DFT (r2SCAN) gives ordered Hf0.5Zr0.5O2 [Pmmn, #59] a theoretical energy band gap of 4.7 eV.
hybrid DFT (HSE06) predicts that ordered Sn0.25Si0.75(11-20) surface [R3m, #160] (8.1 Å slab, dangling bonds saturated with H) has a theoretical energy band gap of 1.8 eV.
DFT (PBE) predicts that the (100) surface of HgIn2 [I4/mmm] (6.8 Å film) has a theoretical energy band gap of 0.0 eV.
WC gives KAg3Se2 [C2/m, #12] a theoretical energy band gap of 0.0 eV. In experiments on KAg3Se2 (C2/m), the band gap is 1.0 eV (powder, UV-vis spectroscopy).
DFT (PBE) gives B1 magnesium sulphide(0 0 1) surface (t_film = 13.1 Å) a theoretical energy band gap of 2.7 eV.
HSE06@PBE gives Pb6S5Se(10-10) surface [P-3m1, #164] (t_film = 3.6 Å) a theoretical energy band gap of 1.5 eV.
PBE0@PBE predicts that C (carbon) [Ia-3, #206] has a theoretical energy band gap of 4.3 eV. Experiment gives C (phase not stated) a band gap of 5.47 eV (indirect).
HSE06@PBE predicts that PbSnSeTe(11-20) surface [R3m, #160] (t_film = 4.4 Å) has a theoretical energy band gap of 1.6 eV.
hybrid DFT (HSE06) gives WHfSe4 [P1, #1] a theoretical energy band gap of 0.0 eV.
HSE06@PBE gives In2AlP3(1 0 0) surface [I-4m2, #119] (t_film = 6.1 Å) a theoretical energy band gap of 1.1 eV.
hybrid DFT (HSE06) gives a free-standing 2D crystal of theophrastite (H2NiO2) (1-layer-thick film) a theoretical energy band gap of 3.0 eV. In experiments on bulk H2NiO2 (P-3m1), the band gap is 3.5 eV (powder, UV-Vis diffuse reflectance edge).
DFT (LDA) predicts that PbCdSeTe [R3m] has a theoretical energy band gap of 0.0 eV.
rev-vdW-DF2 predicts that a free-standing 2D crystal of molybdomenite (lead(II) selenite) (1-layer-thick film) has a theoretical energy band gap of 3.6 eV. In the lab, bulk PbSeO3 (P21/m) shows a band gap of 3.17 eV.
RPBE gives Ga6N2As3Sb [Cm, #8] a theoretical energy band gap of 0.0 eV.
DFT (LDA) gives a (110) film of PbSnTe2 (about 10 Å thick ({100} on the underlying cubic axes), with Ge for the outermost Sn) a theoretical energy band gap of 0.4 eV.
DFT (PBE) gives rhombohedral indium sesquioxide(0001) surface (t_film = 4.9 Å) a theoretical energy band gap of 1.1 eV. In experiments on bulk In2O3 (corundum (α), R-3c), the optical gap is 3.7 eV.